Experimentally, CrFeAs (P-62m) has a = 6.068, c = 3.657 Å (powder). PBEsol predicts that CrFeAs (chromium iron arsenide) in P-62m (remark: not the ground state) has a lattice constant a of 5.915 angstrom and a unit cell dimension c of 3.624 angstrom.

r2SCAN gives Si substituting for Sn (next to 2 Ge and 2 Sn) in Sn2Ge3 in C2 (1 in 12) a lattice constant a of 13.41 angstrom, a b of 6.002 angstrom, a unit cell dimension c of 9.461 angstrom, a mean dopant-site bond length (CN = 4) of 2.546 angstrom and a lattice volume change on a per-atom basis of -1.860 %.

r2SCAN predicts that Mo substituting for As in Cu3AsS4 in I-42m (1 in 4) has a lattice constant a of 5.270 angstrom, a unit cell dimension c of 10.47 angstrom, a mean dopant-site bond length (CN = 4) of 2.251 angstrom and a lattice volume change on a per-atom basis of 0.401 %.

r2SCAN+rVV10 predicts that GeClBr in Pmn21 has a lattice constant a of 3.915 angstrom, a b of 6.946 angstrom and a unit cell dimension c of 6.413 angstrom.